ordered W$_{0.5}$Mo$_{0.5}$O$_{3}$ (Imma) (ε_[001] = +2.4%, uniaxial) was studied in LDA, where its lattice parameter along the a axis equals 7.425 angstrom, its unit cell dimension b equals 7.426 angstrom, its c-axis lattice parameter equals 8.006 angstrom, its volumetric mass density equals 5.654 g cm⁻³, its mean nearest-neighbour (NN) spacing equals 1.807 angstrom and its shortest bond length from W to its first coordination sphere equals 1.744 angstrom.

Within PBE+D3(BJ), NbMo2ReS8 (Imm2) (+0.75% biaxial strain in the (010) plane) is found to have a lattice parameter along the a axis of 3.184 angstrom, a unit cell dimension b of 24.12 angstrom, a c-axis lattice parameter of 5.517 angstrom, a volumetric mass density of 5.702 g cm⁻³, a mean nearest-neighbour (NN) spacing of 2.404 angstrom and a shortest bond length from S to its first coordination sphere of 2.391 angstrom.

Within PBE, BC$_{2}$N (Pmm2) is found to have a lattice parameter along the a axis of 2.536 angstrom, a unit cell dimension b of 2.564 angstrom, a c-axis lattice parameter of 3.642 angstrom, a volumetric mass density of 3.425 g cm⁻³ and a mean nearest-neighbour (NN) spacing of 1.551 angstrom.

hexagonal HfB$_{2}$ (ε_[0001] = +1.6%, uniaxial) was studied in r²SCAN, where its lattice parameter along the a axis equals 3.125 angstrom, its c-axis lattice parameter equals 3.533 angstrom, its volumetric mass density equals 11.12 g cm⁻³, its mean nearest-neighbour (NN) spacing equals 2.045 angstrom, its shortest bond length from Hf to its first coordination sphere equals 2.525 angstrom and its longest Hf–neighbour distance in the first coordination sphere equals 2.525 angstrom. In experiments on unstrained HfB2 (P6/mmm), a = 3.142, c = 3.477 Å (powder, 300 K, X-ray diffraction) and the density is 11.01 g/cm³.

ordered Ga$_{0.25}$Al$_{0.75}$P$_{0.25}$Sb$_{0.5}$As$_{0.25}$ (Pm) was studied in r²SCAN, where its lattice parameter along the a axis equals 6.811 angstrom, its unit cell dimension b equals 4.132 angstrom, its c-axis lattice parameter equals 7.170 angstrom, its volumetric mass density equals 4.116 g cm⁻³, its mean nearest-neighbour (NN) spacing equals 2.474 angstrom and its β (conventional cell) equals 90.06 deg.

Within PBE, WMoAsP (Pmm2) is found to have a lattice parameter along the a axis of 3.290 angstrom, a unit cell dimension b of 13.19 angstrom, a c-axis lattice parameter of 5.711 angstrom, a volumetric mass density of 10.34 g cm⁻³, a mean nearest-neighbour (NN) spacing of 2.499 angstrom and a shortest bond length from W to its first coordination sphere of 2.463 angstrom.

Within PBE, zirconium cobalt germanide (Zr$_{4}$Co$_{7}$Ge$_{6}$) (Im$\bar{3}$m) is found to have a lattice parameter along the a axis of 7.883 angstrom.

Within r²SCAN, YAl2Si2 (P-3m1) (+2.4% uniaxial strain along [1-100]) is found to have a lattice parameter along the a axis of 4.248 angstrom, a c-axis lattice parameter of 6.566 angstrom, a volumetric mass density of 3.272 g cm⁻³, a mean nearest-neighbour (NN) spacing of 2.597 angstrom, a shortest bond length from Al to its first coordination sphere of 2.504 angstrom and a longest Al–neighbour distance in the first coordination sphere of 2.526 angstrom. In experiments on unstrained YAl2Si2 (P-3m1), a = 4.195, c = 6.581 Å (diffraction).

Within PBE, ordered Ga$_{0.5}$Al$_{0.5}$N (P3m1) ((0001) plane strained biaxially by +0.75%) is found to have a lattice parameter along the a axis of 3.196 angstrom, a c-axis lattice parameter of 5.129 angstrom, a volumetric mass density of 4.563 g cm⁻³, a mean nearest-neighbour (NN) spacing of 1.929 angstrom, a shortest bond length from Al to its first coordination sphere of 1.912 angstrom and a longest Al–neighbour distance in the first coordination sphere of 1.931 angstrom.

hafnium zirconium titanium nitride (HfZrTiN$_{3}$) (P3m1) was studied in PBEsol, where its lattice parameter along the a axis equals 3.136 angstrom, its c-axis lattice parameter equals 7.639 angstrom, its volumetric mass density equals 9.177 g cm⁻³, its mean nearest-neighbour (NN) spacing equals 2.191 angstrom, its shortest bond length from Ti to its first coordination sphere equals 2.140 angstrom and its longest Ti–neighbour distance in the first coordination sphere equals 2.183 angstrom.

hafnium nickel silicide (HfNiSi$_{2}$) (Pmm2) was studied in PBEsol, where its lattice parameter along the a axis equals 3.724 angstrom, its unit cell dimension b equals 12.76 angstrom, its c-axis lattice parameter equals 4.875 angstrom, its volumetric mass density equals 8.412 g cm⁻³ and its mean nearest-neighbour (NN) spacing equals 2.432 angstrom.

NaCl-type CsF (under an applied pressure of 3 GPa) was studied in r²SCAN, where its lattice parameter along the a axis equals 5.835 angstrom, its volumetric mass density equals 5.078 g cm⁻³, its mean nearest-neighbour (NN) spacing equals 2.918 angstrom, its shortest bond length from Cs to its first coordination sphere equals 2.918 angstrom, its longest Cs–neighbour distance in the first coordination sphere equals 2.918 angstrom and its volume change equals -8.666 %. Experiment gives CsF (Fm-3m) at ambient pressure a = 6.008 Å and a density of 4.64 g/cm³ (single crystal).

ordered InCl$_{0.5}$I$_{0.5}$ (Amm2) (ε_[010] = -0.75%, uniaxial) was studied in rev-vdW-DF2, where its lattice parameter along the a axis equals 4.709 angstrom, its unit cell dimension b equals 4.643 angstrom, its c-axis lattice parameter equals 12.32 angstrom, its volumetric mass density equals 4.834 g cm⁻³, its mean nearest-neighbour (NN) spacing equals 3.021 angstrom and its shortest bond length from I to its first coordination sphere equals 3.193 angstrom.

Ge$_{2}$SiC (P3m1) (under an applied pressure of 1 GPa) was studied in rev-vdW-DF2, where its lattice parameter along the a axis equals 3.019 angstrom, its c-axis lattice parameter equals 8.256 angstrom, its volumetric mass density equals 4.723 g cm⁻³, its mean nearest-neighbour (NN) spacing equals 2.059 angstrom, its shortest bond length from C to its first coordination sphere equals 1.847 angstrom and its longest C–neighbour distance in the first coordination sphere equals 2.032 angstrom.

Within PBEsol, wurtzite AlSb (P6$_{3}$mc) is found to have a lattice parameter along the a axis of 4.349 angstrom, a c-axis lattice parameter of 7.159 angstrom, a volumetric mass density of 4.212 g cm⁻³, a mean nearest-neighbour (NN) spacing of 2.668 angstrom, a shortest bond length from Sb to its first coordination sphere of 2.668 angstrom and a longest Sb–neighbour distance in the first coordination sphere of 2.678 angstrom. In the lab, AlSb (cubic, F-43m) shows a density of 4.26 g/cm³ (298 K).

Within PBE, calcium cadmium arsenide (CaCd$_{2}$As$_{2}$) (P$\bar{3}$m1) ((0001) plane strained biaxially by +3%) is found to have a lattice parameter along the a axis of 4.585 angstrom, a c-axis lattice parameter of 7.081 angstrom, a volumetric mass density of 5.342 g cm⁻³, a mean nearest-neighbour (NN) spacing of 2.863 angstrom, a shortest bond length from Ca to its first coordination sphere of 3.127 angstrom and a longest Ca–neighbour distance in the first coordination sphere of 3.127 angstrom. When unstrained CaCd2As2 (CaAl2Si2 type, P-3m1) is measured, a = 4.391, c = 7.184 Å (X-ray diffraction) and the density is 5.74 g/cm³ (X-ray density, X-ray diffraction).

ordered W$_{0.75}$Mo$_{0.25}$Se$_{2}$ (P$\bar{6}$m2) (ε_[1$\bar{1}$00] = +0.75%, uniaxial) was studied in rev-vdW-DF2, where its lattice parameter along the a axis equals 3.320 angstrom, its c-axis lattice parameter equals 26.11 angstrom, its volumetric mass density equals 8.559 g cm⁻³, its mean nearest-neighbour (NN) spacing equals 2.544 angstrom, its shortest bond length from W to its first coordination sphere equals 2.546 angstrom and its longest W–neighbour distance in the first coordination sphere equals 2.552 angstrom.

magnesium gadolinium silicide (MgGd$_{2}$Si$_{2}$) (P4/mbm) was studied in PBE+U, where its lattice parameter along the a axis equals 7.244 angstrom and its c-axis lattice parameter equals 4.268 angstrom.

Within PBEsol, yttrium indium aluminum nitride (YInAlN$_{3}$) (Imm2) is found to have a lattice parameter along the a axis of 3.187 angstrom, a unit cell dimension b of 4.668 angstrom, a c-axis lattice parameter of 9.554 angstrom, a volumetric mass density of 6.374 g cm⁻³ and a mean nearest-neighbour (NN) spacing of 2.174 angstrom.

B1 NbC was studied in PBEsol, where its lattice parameter along the a axis equals 4.447 angstrom, its volumetric mass density equals 7.922 g cm⁻³, its mean nearest-neighbour (NN) spacing equals 2.224 angstrom, its shortest bond length from Nb to its first coordination sphere equals 2.224 angstrom and its longest Nb–neighbour distance in the first coordination sphere equals 2.224 angstrom. In the lab, it shows a = 4.47 Å (fcc, 298 K) and a density of 7.78 g/cm³ (theoretical density).

cesium silver chromium oxide (CsAgCrO$_{3}$) (C2/c) was studied in PBE+U, where its lattice parameter along the a axis equals 6.431 angstrom, its unit cell dimension b equals 13.31 angstrom, its c-axis lattice parameter equals 5.576 angstrom and its β (conventional cell) equals 100.4 deg.

In3AlP2As2 (R3m) (-0.75% uniaxial strain along [1-100]) was studied in PBE, where its lattice parameter along the a axis equals 4.191 angstrom, its c-axis lattice parameter equals 41.35 angstrom, its volumetric mass density equals 4.595 g cm⁻³, its mean nearest-neighbour (NN) spacing equals 2.543 angstrom, its shortest bond length from In to its first coordination sphere equals 2.571 angstrom and its longest In–neighbour distance in the first coordination sphere equals 2.683 angstrom.

TiCl2 (P-3m1) (at 1.5 GPa) was studied in PBE+D3(BJ), where its lattice parameter along the a axis equals 3.215 angstrom, its c-axis lattice parameter equals 6.104 angstrom, its volumetric mass density equals 3.608 g cm⁻³, its mean nearest-neighbour (NN) spacing equals 2.451 angstrom, its shortest bond length from Cl to its first coordination sphere equals 2.451 angstrom and its longest Cl–neighbour distance in the first coordination sphere equals 2.451 angstrom. When TiCl2 (C6, P-3m1) at ambient pressure is measured, the density is 3.13 g/cm³. When TiCl2 (P-3m1) at ambient pressure is measured, a = 3.561, c = 5.875 Å.

Within PBEsol, ordered InP$_{0.4}$As$_{0.6}$ (R3m) ((11$\bar{2}$0) plane strained biaxially by -1.5%) is found to have a lattice parameter along the a axis of 4.213 angstrom, a c-axis lattice parameter of 51.21 angstrom, a volumetric mass density of 5.377 g cm⁻³, a mean nearest-neighbour (NN) spacing of 2.561 angstrom, a shortest bond length from P to its first coordination sphere of 2.529 angstrom and a longest P–neighbour distance in the first coordination sphere of 2.572 angstrom.